DFT-PBEsol gives IrCr2 in Fd-3m (+0.5% (001) biaxial strain) a volume of 12.1 Å³ per atom.

DFT-PBEsol gives Zr2HfGeS8 in C222 a computed bandgap of 0.43 eV.

DFT-r2SCAN gives TlIF6 in R-3m (lattice parameters set to CsIF6 values) a median energy of optical excitations of 8.262 eV.

r²SCAN+SOC gives Cs2WCl4I2 in I4/mmm a volume of 35.2 Å³ per atom.

DFT-r2SCAN predicts that La in Im-3m has a ρ of 6.028 g/cm3, an average nearest-neighbor distance of 3.677 angstrom, a cell length a of 4.246 angstrom and an average distance from the La site to its 8 nearest neighbors of 3.677 angstrom. Experimentally, it has a density of 5.97 g/cm³ (γ, higher allotrope, not at 20 C) and a = 4.26 Å (high-temperature phase above 887 °C).

rev-vdW-DF2 predicts that Te3Bi4 in R-3m has a volume of 35.0 Å³ per atom.

EV93 predicts that V3Ir2 in P4/mmm has a N(E) within ~0.2 eV of EF of 0.977 states/eV per atom.

PET-MAD-S 1.6 (machine-learned potential) gives WCa3O6 in Fm-3m (under 3 GPa) a volume of 13.3 Å³ per atom. In the lab, WCa3O6 (P21/c) at ambient pressure shows a volume of 12.91 Å³/atom (diffraction).

DFT-r2SCAN predicts that Cu2In2SiGeSe8 in C2 has a directional harmonic mean hole mass ⟨1/mh*⟩⁻¹ of 0.400 m_0.

DFT-r2SCAN gives Ta2Pb2O7 in C2/m a volume of 18.2 Å³ per atom.

EAM (force field) predicts that AlPt7 in Fm-3m (under uniaxial strain of +3% in the [111] direction) has a strain energy of 7.352 meV per atom and a tension-positive uniaxial stress of 4.785 GPa.

r²SCAN+D3(BJ) gives AsS2 in P-3m1 a N(E) within ~0.2 eV of EF of 0.433 states/eV per atom, an average vF of 5.042 10⁵ m/s, a shear modulus (VRH average) of 19.77 GPa, a modulus of elasticity (Hill average) of 51.26 GPa, a ΔE relative to P21 of 147.4 meV per atom and a ν_VRH of 0.296.

rev-vdW-DF2 predicts that Hf2SSe3 in P3m1 (-3% biaxial strain in the (0001) plane) has a strain energy of 20.38 meV per atom and a ⟨σ∥⟩ (tension positive) of -4.461 GPa.

PBEsol+DMFT predicts that HfNbSnS6 in Cm has a maximum dynamically screened moment of a d shell in the paramagnetic state of 0.194 Bohr magnetons, a largest instantaneous d-electron local moment of 1.668 Bohr magnetons and a quasiparticle mass enhancement of 1.107.

PET-OMat-S (machine-learned potential) gives Li2HCl in R-3m ((0001) biaxial strain, ε∥ = +3%, ε⊥ = 0) a frequency of the lowest Γ-point optical mode (negative values denote imaginary frequencies) of 115.6 cm^-1.

rMS-RPBEl gives AlPt2Ti in P4/mmm an E_form of -1.04 eV per atom.

DFT-r2SCAN gives RhGe2 in Fm-3m an incompressibility of 140 GPa.

OFR2 predicts that MnCdOS in Pmmn (udud magnetic order) has a magnetic moment per atom of 0.00 Bohr magnetons per atom.

DFT-PBEsol gives ScPd2Ga4 in R-3m a volume of 16.4 Å³ per atom.

PET-MAD-S 1.6 (machine-learned potential) predicts that Sn2PdBa in Cmcm (remark: without LO-TO splitting) has a highest-frequency Γ mode without LO–TO splitting of 166 cm^-1.

HSE12s gives Ni2AuCuSn4 in P312 a N(E) within ~0.4 eV of EF of 0.312 states/eV per atom.

PET-OMat-S (machine-learned potential) gives Au3Mg2Ba in P4/mmm an E_form of -0.56 eV per atom.

WC gives Mo2TaS4 in C2/m (lattice parameters set to VMo2S4 values) a computed bandgap of 0.00 eV.

DFT-PBEsol predicts that Cd6SnS3Se4 in Cm has an average distance from the Cd site to its 6 nearest neighbors of 2.783 angstrom.

GLLB-SC gives HgCdMg2Te4 in I-4 (-3% (001) biaxial strain) a conduction-band effective mass of 0.16 m_0.

DFT-r2SCAN predicts that delafossite GaCuO2 (+2.25% shear, axes [1-100] and [0001]) has a computed min. direct gap of 2.137 eV. As measured, unstrained GaCuO2 (Pna21) has a band gap of 1.47 eV (powder, diffuse reflectance absorption edge).

DFT-r2SCAN gives IrMgRbCl6 in P312 an E_form of -1.54 eV per atom.

DFT-r2SCAN gives Au2Rh2Pb4CN in I4/mmm an E_form of 0.38 eV per atom.

DFT-HSE06 gives AgCuSiSSe2 in P21 a strong-absorption onset (α = 10 μm⁻¹) of 2.866 eV, a reflectance at 589 nm of 22.43 %, a refractive index at a wavelength of 589 nm of 2.800, an optical extinction coefficient at a wavelength of 589 nm of 0.001, a refractive index at a wavelength of 193 nm of 2.385 and an optical extinction coefficient at a wavelength of 193 nm of 1.449.

DFT-HSE06 predicts that CdPb4Se3Te2 in R-3m has a computed min. direct gap of 1.123 eV and a directional harmonic mean hole mass ⟨1/mh*⟩⁻¹ of 0.230 m_0.

SCAN+rVV10 predicts that PbTl2F2I4 in I4/mmm (remark: doubtful: it includes the strain energy of another functional's geometry) has an E_form of -1.05 eV per atom.

MACE-MPA-0 (machine-learned potential) predicts that Cd7Se5Te2 in R3m has an incompressibility of 38 GPa.